HSE03 run on rhombohedral LaFeO3, alternating spin-up and spin-down (0001) planes finished: computed smallest direct gap = 3.170 eV, largest spin moment on one atom = 4.113 μB [experiment: LaFeO3 (Pnma): ordered moment 4.65 μB (for Fe, 43 K, neutron powder diffraction)]
optB88-vdW run on WC-type NbN, +1.5% (0001) biaxial strain finished: density of states within about 0.2 eV of the Fermi level = 0.125 states/eV per atom
MEAM (force field) run on L10 PtNi, P = 8 GPa finished: lowest optical phonon at the zone centre (negative if imaginary) = 198.4 cm⁻¹
PBE+D3(BJ) run on In1 Sb1 Se2 Te1 (space group R3m, #160), +1% (0001) biaxial strain finished: volume = 27.7 Å³ per atom
vdW-DF-cx run on Ge3 Mg1 O6 Zn2 (space group P3m1, #156), fixed MgSn3Zn2O6 cell (remark: doubtful) finished: mean electron effective mass = 0.56 electron masses
DFT (LDA) run on Bi1 O3 Ru1 (space group P4mm, #99), P = 20 GPa finished: density of states within about 0.2 eV of the Fermi level = 0.574 states/eV per atom
r2SCAN+D3(BJ) run on O2 S1 Sr1 Zr1 (space group P4/mmm, #123) finished: formation energy = -3.02 eV per atom
DFT-r2SCAN run on InNiAu2Sn2 (space group Immm) finished: density of states within about 0.2 eV of the Fermi level = 0.437 states/eV per atom
DFT-PBE run on Ba2 Hf1 O4 (space group I4/mmm, #139) finished: computed smallest direct gap = 3.638 eV
DFT-PBE run on Al2PAs (space group R3m) finished: mean electron effective mass = 0.33 electron masses
MACE-MPA-0 (machine-learned potential) run on Ge2 Pt1 (space group Cmce, #64) finished: volume = 17.9 Å³ per atom [experiment: Ge2 Pt1 (Pnnm): volume 17.39 Å³/atom (diffraction)]
DFT-PBE run on face-centered cubic Pd finished: volume = 15.3 Å³ per atom [experiment: volume 14.71 Å³/atom (diffraction)]
DFT-r2SCAN run on MgZn4O5 (space group I-4m2), -2.25% uniaxial strain along [001] finished: energy relative to the unstrained cell = 0.904 meV/atom, uniaxial stress, positive in tension = -0.994 GPa
PBE+D3(BJ) run on Bi2Te2Se, sheet, +2% biaxial strain in its plane (remark: doubtful) finished: electron affinity = 5.15 eV
MACE-MPA-0 (machine-learned potential) run on Pb2SiSe4 (space group P21/c), +3% uniaxial strain along [001], other dimensions held finished: energy relative to the unstrained cell = 2.081 meV/atom, uniaxial stress, positive in tension = 0.676 GPa
MACE-MPA-0 (machine-learned potential) run on ordered In0.2Ga0.4Al0.4Sb (space group Imm2, #44), -1% (100) biaxial strain finished: volume = 30.6 Å³ per atom
DFT (LDA) run on NaCl-type LaTe finished: bulk modulus = 67 GPa [experiment: bulk modulus 60.6 GPa]
DFT (LDA) run on Co1 Ni2 Si6 (space group P-3m1, #164), +4.5% [1-100]/[0001] shear strain finished: density of states within about 0.2 eV of the Fermi level = 0.178 states/eV per atom, energy relative to the unstrained cell = 6.054 meV/atom, shear stress = 3.486 GPa
CHGNet 0.3.0+D3(BJ) (machine-learned potential) run on Ag1 Co1 O2 (space group R-3m, #166), [0001] axis strained uniaxially by -0.75% (remark: without LO-TO splitting) finished: highest zone-center phonon frequency = 560 cm⁻¹
EAM (force field) run on B11 TiAg, [001] axis strained uniaxially by +1.5% finished: energy relative to the unstrained cell = 0.558 meV/atom, uniaxial stress, positive in tension = 0.662 GPa
PW91 run on ordered Sn0.5Ge0.5Se, two-dimensional (2D) nanosheet, both in-plane lattice constants changed by +2.4% (remark: doubtful) finished: electron affinity = 3.78 eV
DFT-r2SCAN run on AlGa2N3 (space group Imm2), at 8 GPa finished: bulk modulus = 232 GPa
PBE+D3 run on Al1 La1 Si1 (space group I4_1md, #109) finished: volume = 22.4 Å³ per atom
PW91 run on GaAlAsSb (space group R3m) finished: computed smallest direct gap = 0.268 eV
SevenNet-l3i5 (machine-learned potential) run on calcite LuBO3 finished: volume = 11.4 Å³ per atom [experiment: volume 11.31 Å³/atom (diffraction)]
DFT-PBE run on NbRu3O8 (space group Cmmm), +2% biaxial strain in the (100) plane finished: lattice constant a = 6.614 Å, lattice constant b = 6.921 Å, lattice constant c = 5.938 Å, density = 6.404 g/cm³, mean distance to the nearest neighbour = 1.979 Å, shortest distance from O to its first shell of neighbours = 1.896 Å
CHGNet 0.3.0 (machine-learned potential) run on S2 Se1 Ti3 (space group Cm, #8), [100] axis strained uniaxially by -1.6% finished: volume = 15.7 Å³ per atom
DFT-PBEsol run on H1 Ni1 S2 (space group Cmcm, #63) finished: density of states within about 0.2 eV of the Fermi level = 0.317 states/eV per atom
DFT (LDA) run on antiferrodistortive EuTiO3, -1.2% (001) biaxial strain finished: lattice constant a = 5.304 Å, lattice constant c = 7.849 Å, density = 7.455 g/cm³, mean distance to the nearest neighbour = 2.034 Å, shortest distance from O to its first shell of neighbours = 1.921 Å, longest distance from O to its first shell of neighbours = 1.962 Å [experiment: unstrained EuTiO3 (perovskite type, Pm-3m): density 6.952 g/cm³ (X-ray cell volume); unstrained EuTiO3 (tetragonal perovskite, I4/mcm): a = 5.519, c = 7.816 Å (100 K, high-resolution powder x-ray diffraction)]
DFT-PBE run on CoNi4Si10 (space group Immm) finished: lattice constant a = 3.838 Å, lattice constant b = 5.396 Å, lattice constant c = 19.19 Å, density = 4.803 g/cm³, mean distance to the nearest neighbour = 2.329 Å
DFT-PBE run on Ca1 Ni2 (space group Fd-3m, #227), fixed CaPd2 cell finished: bulk modulus = 29 GPa
DFT-PBEsol run on Ni1 Pd2 Pt1 Si4 (space group Pm, #6), P = 6 GPa finished: volume = 13.6 Å³ per atom